First-principles data

Within PBEsol+U, Cu2UP2O10 [C2/m] is found to have a magnetic moment per atom of 0.0 μ_B/atom.
Within DFT-PBEsol, LaC2 [C2/c] is found to have a volume per atom of 17 A^3/atom. Experimentally, LaC2 (I4/mmm) has a volume of 16.95 Å³/atom (diffraction).
Within hybrid DFT (HSE06), CrMo2NbN2 [P4mm] (+2% biaxial strain in the (001) plane) (remark: doubtful) is found to have a largest single-site spin moment (m_max) of 2.856 μ_B.
In2PdMg5 [I4/mmm] (+1% biaxial strain in the (001) plane) was studied in DFT-PBEsol, where its volume per atom equals 20 A^3/atom.
Ag5SbS4 [C2/m] (+2% uniaxial strain along [100]) was studied in DFT-PBEsol, where its strain energy per atom equals 1.554 meV/atom and its tension-positive uniaxial stress equals 1.295 GPa.
Within DFT (r2SCAN), TiNbMo14 [Cmmm] is found to have a longest Ti bond length in the first coordination shell of 2.767 Å.
Within DFT (r2SCAN), NiPt2Mn3Fe2 [Pmm2] is found to have a density of states within about 0.2 eV of the Fermi energy of 0.904 states/eV per atom, an electron spin polarization in an energy window around E_F of -26.22 % and a largest single-site spin moment (m_max) of 3.425 μ_B.
Nb7Ta2 [C2/m] (at 2 GPa) was studied in DFT-PBEsol, where its B_0 equals 195 GPa.
Al5AgMoNb [Pmm2] was studied in DFT-PBEsol, where its formation energy per atom equals -0.3 eV atom⁻¹.
HfVS4 [I-4] was studied in DFT-PBEsol, where its density of states within about 0.2 eV of the Fermi energy equals 0.618 states/eV per atom, its electron spin polarization in an energy window around E_F equals 94.82 % and its largest single-site spin moment (m_max) equals 0.870 μ_B.
Within r2SCAN+rVV10, Cr7Ge [Pm-3] is found to have a density of states within about 0.2 eV of the Fermi energy of 0.750 states/eV per atom.
Within MACE-MPA-0 (machine-learned potential), Cu2LaAs2 [P-3m1] is found to have a volume per atom of 20 A^3/atom.
Within v2-sregTM, FeSi4O4 [Cmmm] is found to have a density of states within about 0.4 eV of the Fermi energy of 0.209 states/eV per atom, an electron spin polarization in an energy window around E_F of -32.68 % and a largest single-site spin moment (m_max) of 2.070 μ_B.
HfSc2MgO6 [R3] was studied in DFT (r2SCAN), where its average electron effective mass equals 2.61 m_e.
SnCd5S3Te3 [Cm] (on the lattice of SnGe5S3Te3) was studied in DFT-PBEsol, where its density of states within about 0.4 eV of the Fermi energy equals 0.196 states/eV per atom.
Sc2PBi [P63/mmc] was studied in hybrid DFT (HSE06), where its density of states within about 0.2 eV of the Fermi energy equals 0.263 states/eV per atom, its Voigt–Reuss–Hill shear modulus equals 47.43 GPa, its modulus of elasticity (Hill average) equals 119.3 GPa, its elastic stiffness c11 equals 125.4 GPa, its elastic stiffness c12 equals 45.53 GPa and its elastic stiffness c13 equals 65.37 GPa.